* CoCu in P-6m2: EAM (force field) elastic constant C44 49.47 GPa, Poisson's ratio (Hill average) 0.311, longitudinal speed of sound in a polycrystal 5.011 km/s, transverse speed of sound in a polycrystal 2.625 km/s, elastic Debye temperature 387.4 K
* GaAlNP in P3m1: PET-OMat-S (machine-learned potential) elastic constant C44 44.15 GPa
* tetragonal CrFePtNi in #99: PET-OMat-S (machine-learned potential) elastic constant C44 127.3 GPa, Poisson's ratio (Hill average) 0.269, longitudinal speed of sound in a polycrystal 5.239 km/s, transverse speed of sound in a polycrystal 2.945 km/s, elastic Debye temperature 419.0 K
* hexagonal WSi2: CHGNet 0.3.0 (machine-learned potential) elastic constant C44 12.01 GPa, Poisson's ratio (Hill average) 0.419, longitudinal speed of sound in a polycrystal 4.124 km/s, transverse speed of sound in a polycrystal 1.540 km/s, elastic Debye temperature 217.9 K; vs experiment: WSi2 (I4/mmm): Poisson's ratio = 0.15 (single crystal, ultrasonic pulse echo at room temperature), Debye temperature = 715 K
* hcp Cu: MACE-MPA-0 (machine-learned potential) elastic constant C44 38.57 GPa, Poisson's ratio (Hill average) 0.341, longitudinal speed of sound in a polycrystal 4.680 km/s, transverse speed of sound in a polycrystal 2.296 km/s, elastic Debye temperature 334.9 K; vs experiment: Cu (Fm-3m): Poisson's ratio = 0.33 (polycrystal, cast), longitudinal speed of sound = 4.7 km/s (polycrystal, 293 K), Debye temperature = 343 K (compiled low-temperature limit); Cu (fcc, Fm-3m): transverse speed of sound = 2300 m/s, or 2.3 km/s
* WN in P63mc: SevenNet-0 (machine-learned potential) elastic constant C44 7.69 GPa
* LiBiBr4 in R-3m: PET-MAD-S 1.6+D3(BJ) (machine-learned potential) elastic constant C44 14.65 GPa
* rhombohedral GaFe3O6 in #146: SevenNet-0 (machine-learned potential) elastic constant C44 62.69 GPa, Poisson's ratio (Hill average) 0.307, longitudinal speed of sound in a polycrystal 6.739 km/s, transverse speed of sound in a polycrystal 3.556 km/s, elastic Debye temperature 540.9 K
* BiRuFe2O6 in R3: MACE-MPA-0 (machine-learned potential) elastic constant C44 33.60 GPa
* hexagonal Sc7V in #187: PET-OMat-S (machine-learned potential) elastic constant C44 25.98 GPa, Poisson's ratio (Hill average) 0.336, longitudinal speed of sound in a polycrystal 5.022 km/s, transverse speed of sound in a polycrystal 2.497 km/s, elastic Debye temperature 292.6 K
* trigonal Cd2ZnSe3 in #156: MACE-MPA-0 (machine-learned potential) elastic constant C44 12.89 GPa, Poisson's ratio (Hill average) 0.344, longitudinal speed of sound in a polycrystal 3.498 km/s, transverse speed of sound in a polycrystal 1.706 km/s, elastic Debye temperature 188.0 K
* Sr3SnTi2O9 in P4/mmm: rigid-ion Morse (force field) elastic constant C44 110.4 GPa
* cubic Mg3Al in #221: PBE elastic constant C44 26.26 GPa, Drude plasma energy (mean over directions) 8.044 eV, resistivity times mean free path, ρλ (mean over directions) 8.623 10⁻¹⁶ Ω m², Poisson's ratio (Hill average) 0.277, longitudinal speed of sound in a polycrystal 6.197 km/s, transverse speed of sound in a polycrystal 3.441 km/s
* tetragonal Mn5Co4Pd in #123: PET-OMat-S (machine-learned potential) elastic constant C44 103.3 GPa, Poisson's ratio (Hill average) 0.317, longitudinal speed of sound in a polycrystal 5.943 km/s, transverse speed of sound in a polycrystal 3.078 km/s, elastic Debye temperature 444.1 K
* ZrSe2 in P-3m1: PBE+D3(BJ) elastic constant C44 15.18 GPa, Poisson's ratio (Hill average) 0.204
* CuPt-ordered GaP0.5As0.5: GFN1-xTB (tight binding) elastic constant C44 30.71 GPa, Poisson's ratio (Hill average) 0.270, Vickers hardness (empirical estimate) 5.181 GPa, longitudinal speed of sound in a polycrystal 4.973 km/s, transverse speed of sound in a polycrystal 2.793 km/s, elastic Debye temperature 324.6 K
* tetragonal K2PbSnH6 in #123: PET-MAD-S 1.6 (machine-learned potential) elastic constant C44 7.86 GPa, Poisson's ratio (Hill average) 0.269, longitudinal speed of sound in a polycrystal 3.358 km/s, transverse speed of sound in a polycrystal 1.888 km/s, elastic Debye temperature 241.9 K
* hexagonal YTe in #187: PET-OMAD-S (machine-learned potential) elastic constant C44 54.27 GPa
* tetragonal CaAl2ZrO6 in #123: MACE-MPA-0 (machine-learned potential) elastic constant C44 133.5 GPa, Poisson's ratio (Hill average) 0.222, longitudinal speed of sound in a polycrystal 8.784 km/s, transverse speed of sound in a polycrystal 5.248 km/s, elastic Debye temperature 802.6 K
* rock-salt TiN: PBE elastic constant C44 163.2 GPa; vs experiment: C44 = 163 GPa (cubic)
* tetragonal ordered In0.2Ga0.8P in #82: MACE-MPA-0 (machine-learned potential) elastic constant C44 48.17 GPa, Poisson's ratio (Hill average) 0.278, Vickers hardness (empirical estimate) 6.125 GPa, longitudinal speed of sound in a polycrystal 5.649 km/s, transverse speed of sound in a polycrystal 3.130 km/s, elastic Debye temperature 370.5 K
* trigonal ordered HgS0.5Se0.5 in #156: PET-OMat-S (machine-learned potential) elastic constant C44 12.98 GPa, Poisson's ratio (Hill average) 0.352, longitudinal speed of sound in a polycrystal 2.956 km/s, transverse speed of sound in a polycrystal 1.414 km/s, elastic Debye temperature 154.3 K
* Y2ScInN4 in I-4m2: PET-MAD-S 1.6+D3(BJ) (machine-learned potential) elastic constant C44 116.9 GPa, Poisson's ratio (Hill average) 0.232, longitudinal speed of sound in a polycrystal 7.362 km/s, transverse speed of sound in a polycrystal 4.351 km/s, elastic Debye temperature 606.5 K
* MgBeSe2 in P63mc: PBEsol+D3(BJ) (remark: doubtful) elastic constant C44 12.19 GPa
* alpha-quartz SiO2 in P3221: PET-OMat-S (machine-learned potential) (remark: doubtful: the cell is unstable against strain in DFT) elastic constant C44 55.28 GPa; vs experiment: C44 = 58.26 GPa (α-quartz)
* ScLuO3 in P3m1: PBEsol elastic constant C44 93.86 GPa, Poisson's ratio (Hill average) 0.394, longitudinal speed of sound in a polycrystal 5.386 km/s, transverse speed of sound in a polycrystal 2.255 km/s, elastic Debye temperature 336.0 K
* tetragonal Ga5InN6 in #123: PET-MAD-S 1.6 (machine-learned potential) elastic constant C44 185.1 GPa, Poisson's ratio (Hill average) 0.261, longitudinal speed of sound in a polycrystal 7.356 km/s, transverse speed of sound in a polycrystal 4.182 km/s, elastic Debye temperature 642.4 K
* BaSrAsCl in P4/mmm: PET-OMat-S (machine-learned potential) elastic constant C44 12.67 GPa, Poisson's ratio (Hill average) 0.252, longitudinal speed of sound in a polycrystal 3.703 km/s, transverse speed of sound in a polycrystal 2.133 km/s, elastic Debye temperature 218.4 K
* tetragonal TaAs in #109: r²SCAN elastic constant C44 94.54 GPa, Poisson's ratio (Hill average) 0.273, longitudinal speed of sound in a polycrystal 5.123 km/s, transverse speed of sound in a polycrystal 2.863 km/s, elastic Debye temperature 366.0 K
* trigonal ordered GaTe0.5Se0.5 in #156: MACE-MPA-0+D3(BJ) (machine-learned potential) elastic constant C44 13.27 GPa, Poisson's ratio (Hill average) 0.250
* cubic MoRuSi in #216: PBEsol elastic constant C44 100.0 GPa, Poisson's ratio (Hill average) 0.343, longitudinal speed of sound in a polycrystal 6.551 km/s, transverse speed of sound in a polycrystal 3.204 km/s, elastic Debye temperature 426.3 K
* trigonal TaNb3Si2C6 in #156: PET-OMAD-S (machine-learned potential) elastic constant C44 42.22 GPa, Poisson's ratio (Hill average) 0.346, longitudinal speed of sound in a polycrystal 6.796 km/s, transverse speed of sound in a polycrystal 3.295 km/s, elastic Debye temperature 471.6 K